Calculated properties

GGA-PBEsol run on yttrium iron arsenide YFe4As2 (P42/mnm) finished: mean atomic volume = 13 Å3/atom
optB86b-vdW run on W2Al5 (P4/mbm), (100) surface, 18.2 Å film (remark: doubtful: it includes the strain energy of another functional's geometry) finished: specific surface energy = 2.3 J m⁻²
GGA-PBEsol run on CrAu8Ag2 intermetallic (P-1), (001) slab, 15.1 Å thick (remark: not the ground state) finished: mean density of states in a window of roughly ±0.2 eV centred on EF = 0.358 states/eV per atom, spin polarisation of the electronic states near the Fermi level = 20.94 %, highest spin moment of any atom = 3.663 μB
MACE-MPA-0 (machine-learned potential) run on calcium ruthenium silver oxide Ca2RuAg3O6 (C2/m), Zn_Ag center (3-fold site), sublattice concentration 1/9 (remark: not the ground state) finished: energy of substitution = -1.2 eV
optB88-vdW run on V8W5 intermetallic (R-3m), Va_W^0 center (6-fold site), supercell of 52 atoms finished: mean density of states in a window of roughly ±0.4 eV centred on EF = 1.020 states/eV per atom
r2SCAN meta-GGA run on copper aluminum phosphide Cu5AlP (P4/mmm), Vac_Al^0 center, 28-atom cell, chemical potentials of the pure elements finished: defect formation energy = 2.0 eV
DFT-LDA run on sodium silver phosphide Na2AgP (Cmcm), Pb_Na center, sublattice concentration 1/16 (remark: doubtful: it includes the strain energy of another functional's geometry) finished: energy of substitution = 1.4 eV
SevenNet-l3i5 (machine-learned potential) run on Mg2TeSO8 (P-4m2) finished: mean atomic volume = 23 Å3/atom
r2SCAN meta-GGA run on orthorhombic silver aluminium oxide, H_O center (2-fold site), sublattice concentration 1/16 finished: energy of substitution = 5.1 eV
EV93 run on WMo4S5Se5 (Cm), nanosheet, 1-layer-thick film (remark: doubtful) finished: VBM depth below vacuum = 5.2 eV
r2SCAN meta-GGA run on Cu2AlBS4 (I-4), (100) slab, 7.6 Å thick finished: VBM depth below vacuum = 5.7 eV
HSE06 hybrid DFT run on ZrTiFe2 intermetallic (P4/mmm), Nb_Ti center, sublattice concentration 1/8 finished: energy of substitution = 0.9 eV
r2SCAN meta-GGA run on Fe2Co3Pt2Ni (C2), Li substituting for Ni, 1 in 4 (remark: doubtful: it includes the strain energy of another functional's geometry) finished: energy of substitution = 0.0 eV
r2SCAN meta-GGA run on trilithium arsenide (P63/mmc) finished: calculated direct gap Eg,dir = 2.312 eV
HSE06 hybrid DFT run on PtNi3 intermetallic (I4/mmm), (100) slab, 9.0 Å thick (remark: doubtful: the cells may be in different spin or electronic states, so their differences needn't come from the stated change) finished: net magnetization = 0.8 Bohr magnetons per atom
GGA-PBEsol run on HfTiNi2Cu2In2 (P-4m2) finished: mean density of states in a window of roughly ±0.4 eV centred on EF = 0.483 states/eV per atom
r2SCAN meta-GGA run on Y2CuGeBi (P63/mmc), La substituting for Y, 1 in 12 finished: mean density of states in a window of roughly ±0.4 eV centred on EF = 0.227 states/eV per atom
PET-MAD-S 1.6 (machine-learned potential) run on Nb3Ge (Cmcm) finished: mean atomic volume = 17 Å3/atom [experiment: Nb3Ge (Pm-3n): volume 17.25 Å³/atom (diffraction)]
r2SCAN meta-GGA run on Ag9PdCu6 intermetallic (C2/m), long dopant–dopant distance finished: energy change ΔE on forming the pair from isolated defects = -0.005 eV
r2SCAN meta-GGA run on Ti2Mo2AlC3 (P3m1), N substituting for C (site 6 of 6), 5.56% N finished: lattice parameter a = 3.039 Å, unit-cell parameter c = 23.65 Å, mean dopant–neighbour distance over the 6 closest atoms = 2.200 Å, volume change per atom = -0.045 %
mBEEF run on Ag8In intermetallic (I4/mmm), (001) slab, 8.3 Å thick finished: work function Φ = 4.3 eV
mBEEF run on CoSeBr (C2/m) (remark: doubtful) finished: effective mass of electrons = 0.67 m₀
PET-OMAD-S+D3(BJ) (machine-learned potential) run on W2S3Te (C2/m) (remark: without LO-TO splitting) finished: maximum zone-center phonon frequency (no LO-TO splitting) = 427 1/cm
r2SCAN meta-GGA run on strontium platinum copper arsenide SrPtCuAs2 (P4/nmm), (100) slab, 8.7 Å thick finished: average nearest-neighbor distance = 2.578 Å, slab thickness d between the centres of the outermost atoms = 7.065 Å, shortest interatomic contact = 2.389 Å